DFT results

InGaAl3P5 in Imm2, -2.4% biaxial strain in the (010) plane | GFN1-xTB (tight binding) | strain energy 11.19 meV atom⁻¹ | average in-plane stress (tensile positive) -3.367 GPa
cubic Ga$_4$Sb$_3$P in #215 | GGA-PBE (remark: doubtful) | mean density of states in a window of roughly ±0.2 eV centred on E$_F$ 0.014 states/eV per atom
monoclinic Ta$_5$NbC$_2$N$_4$ in #8, +1.5% uniaxial strain along [001] | r²SCAN | volume per atom 12 Å³ per atom
tetragonal Al$_2$NP in #115 | r²SCAN | mean density of states in a window of roughly ±0.2 eV centred on E$_F$ 0.044 states/eV per atom
orthorhombic Sr$_2$TiPbO$_6$ in #38 | r²SCAN (remark: doubtful) | hole effective mass (harmonic mean over directions) 1.825 mₑ
trigonal Cs$_2$PdC$_2$ in #164 | LDA | volume per atom 27 Å³ per atom; vs experimental value: volume = 29.02 Å³/atom (diffraction)
stolzite (lead tungstate), at 6 GPa | HSEsol | calculated band-gap energy 4.0 eV; vs experimental value: PbWO4 (scheelite, I41/a) at ambient pressure: band gap = 3.9 eV
orthorhombic Sn$_3$ZnO$_4$ in #25, +3% biaxial strain in the (001) plane, other dimensions held | PBE+D3(BJ) | mean nearest-neighbour (NN) spacing 2.145 angstrom | min. O–1NN distance 2.029 angstrom | distance from O to its farthest first-shell neighbor 2.298 angstrom
cubic Y$_2$IrNi in #225 | GGA-PBEsol | mean density of states in a window of roughly ±0.2 eV centred on E$_F$ 0.547 states/eV per atom | Fermi-surface average of v$_F$ 5.918 10⁵ m/s
Bi$_2$Se$_2$Te, nanosheet, +1.6% biaxial strain in its plane | LDA (remark: without LO-TO splitting) | top zone-centre optical mode 167 cm⁻¹
rock-salt SnTe in Fm-3m | GGA-PBEsol (remark: without LO-TO splitting) | top zone-centre optical mode 32 cm⁻¹; vs experimental value: zone-centre TO phonon = 3.2 meV (rock salt, 4 K)
orthorhombic TaTiCo$_6$Al$_4$ in #25, -1% biaxial strain in the (001) plane | PET-OMat-S (machine-learned potential) | volume per atom 12 Å³ per atom